{"formula": "indium gallium aluminum oxide InGaAl2O6", "sg": "Cm", "case": "(100) biaxial strain, ε = +3%", "xc": "SevenNet-l3i5 (machine-learned potential)", "volume [Å³/atom]": 11}
{"formula": "intermetallic Mn3Fe3Sn2", "sg": "P4mm", "xc": "PET-OMat-S (machine-learned potential)", "volume [Å³/atom]": 14}
{"formula": "intermetallic PtZnAl", "sg": "F-43m", "xc": "DFT-PBEsol", "volume [Å³/atom]": 17}
{"formula": "TiSiO4", "sg": "P2", "case": "-2.4% [010] uniaxial strain", "xc": "SevenNet-0 (machine-learned potential)", "volume [Å³/atom]": 17}
{"formula": "hafnium titanium nitride HfTi3N4", "sg": "Pm-3m", "xc": "DFT-PBEsol", "volume [Å³/atom]": 10}
{"formula": "Ge3Si", "sg": "C2/m", "case": "(001) biaxial strain, ε = -1%", "xc": "DFT-PBE", "volume [Å³/atom]": 23}
{"formula": "anatase HfO2", "xc": "SCAN", "volume [Å³/atom]": 14, "experimental value": "HfO2 (P21/c): volume = 11.53 Å³/atom (diffraction)"}
{"formula": "cadmium lead oxide CdPbO2", "sg": "P4mm", "xc": "rev-vdW-DF2", "volume [Å³/atom]": 18}
{"formula": "aluminum indium oxide AlIn3O6", "sg": "R-3", "case": "R3 site ordering, fraction of unlike pairs = 12%", "xc": "SevenNet-0 (machine-learned potential)", "volume [Å³/atom]": 12}
{"formula": "AuBO2", "sg": "P3m1", "xc": "DFT-PBE", "volume [Å³/atom]": 10}
{"formula": "InGaS2", "sg": "P-6m2", "xc": "DFT (LDA)", "volume [Å³/atom]": 23}
{"formula": "lithium indium telluride LiIn5Te8", "sg": "C2", "xc": "PET-OMat-S+D3(BJ) (machine-learned potential)", "volume [Å³/atom]": 34}
{"formula": "Al2GaP3", "sg": "Cc", "xc": "DFT-PBE", "volume [Å³/atom]": 21}
{"formula": "potassium tantalum niobium oxide K2TaNbO6", "sg": "P4/mmm", "case": "-2.4% [001] uniaxial strain", "xc": "PET-OMat-S (machine-learned potential)", "volume [Å³/atom]": 13}
{"formula": "lithium rhodium arsenide LiRh2As", "sg": "Fm-3m", "case": "external pressure of 3 GPa", "xc": "DFT-r2SCAN", "volume [Å³/atom]": 13}
{"formula": "Sn4GePb7", "sg": "Cm", "xc": "DFT-r2SCAN", "volume [Å³/atom]": 38}
{"formula": "LiZnSbS4", "sg": "I-4", "case": "external pressure of 0.5 GPa", "xc": "MACE-MPA-0+D3(BJ) (machine-learned potential)", "volume [Å³/atom]": 22}
{"formula": "lead sulfide PbS2", "sg": "I4/mcm", "case": "(100) biaxial strain, ε = +1%", "xc": "DFT-PBEsol", "volume [Å³/atom]": 23}
{"formula": "mercury zinc telluride Hg4ZnTe5", "sg": "I-4m2", "case": "(110) biaxial strain, ε = +0.75%", "xc": "AM05", "volume [Å³/atom]": 35}
{"formula": "lanthanum yttrium titanium oxide La2YTi3O9", "sg": "P-3m1", "case": "external pressure of 4 GPa", "xc": "DFT-PBE", "volume [Å³/atom]": 12}
{"formula": "HfPbGe2", "sg": "P-4m2", "xc": "PET-OMAD-S (machine-learned potential)", "volume [Å³/atom]": 30}
{"formula": "Sn4Hf3GeN8", "sg": "Pm", "xc": "DFT (LDA)", "volume [Å³/atom]": 15}
{"formula": "scandium aluminum nitride ScAlN2", "sg": "P3m1", "xc": "DFT-PBEsol", "volume [Å³/atom]": 12}
{"formula": "Ti2SnSiO8", "sg": "Pmmm", "xc": "SevenNet-0 (machine-learned potential)", "volume [Å³/atom]": 11}